Compound  Space group  System  Functional  Remark  Result  expt.
Pt$_2$Si  I4/mmm  under uniaxial strain of +1.2% in the [100] direction  CHGNet 0.3.0 (machine-learned potential)  without LO-TO splitting  highest Γ-point phonon frequency 212 cm⁻¹  -
Y$_2$CrCoO$_6$  P$\bar{6}$m2  -  DFT (PBEsol)  -  density of states within about 0.2 eV of the Fermi energy 0.635 states/eV per atom; spin polarisation near the Fermi level -5.58 %; largest atomic spin magnetic moment 2.232 Bohr magnetons  -
InBN2  P-4m2  -  DFT (PBEsol)  -  mean atomic volume 9.9 A^3/atom  -
tetragonal BaO$_2$  I4/mmm  -  PBEsol+D3(BJ)  -  reciprocal of the direction-averaged inverse hole effective mass 3.070 m₀  -
Cu2MnGaTe4  I-4  biaxially strained by +1.6% in the (001) plane  DFT (PBEsol)  -  density of states within about 0.2 eV of the Fermi energy 0.308 states/eV per atom; spin polarisation near the Fermi level 98.67 %; largest atomic spin magnetic moment 3.789 Bohr magnetons; strain energy 1.851 meV per atom; average in-plane stress (σ$_{xx}$ + σ$_{yy}$)/2 (tensile > 0) 0.694 GPa  -
Ni$_2$SiO$_4$  Fd$\bar{3}$m  collinear AFM, moments changing sign from one (001) plane to the next  DFT (PBE)  -  largest atomic spin magnetic moment 1.584 Bohr magnetons; E − E(FM start) 16.53 meV per Ni atom  Ni2SiO4 (Pnma): ordered moment 2.08 μB (for Ni, the larger of two sites' moments, at 2 K, by neutron diffraction, on a powder)
Fe$_3$Pt$_2$Ni$_3$  P4mm  under uniaxial strain of -3% in the [110] direction  EAM (force field)  -  strain energy 4.629 meV per atom; applied uniaxial stress (σ > 0 for tension) -4.718 GPa  -
TaSi2  Fddd  -  DFT (r2SCAN)  -  mean atomic volume 14.6 A^3/atom  TaSi2 (P6422): volume 14.47 Å³/atom (diffraction)
chalcopyrite BeSiN$_2$  I$\bar{4}$2d  under uniaxial strain of +0.8% in the [001] direction  DFT (PBE)  doubtful  reciprocal of the direction-averaged inverse hole effective mass 0.686 m₀  -
NaSbF$_4$  R$\bar{3}$m  -  PET-MAD-S 1.6 (machine-learned potential)  -  Hill shear modulus 27.92 GPa; Hill-averaged Young's modulus 71.81 GPa; elastic stiffness coefficient c$_{11}$ 114.7 GPa; elastic stiffness coefficient c$_{12}$ 50.42 GPa; elastic stiffness coefficient c$_{13}$ 34.29 GPa; elastic stiffness coefficient c$_{33}$ 64.52 GPa  -
Hf$_2$ZrNbN$_4$  Cmmm  -  DFT (r2SCAN)  -  mean atomic volume 11.5 A^3/atom  -
TaWO$_4$  Cmmm  +1% equibiaxial strain in (001)  DFT (PBE)  -  calculated band gap 0.00 eV  -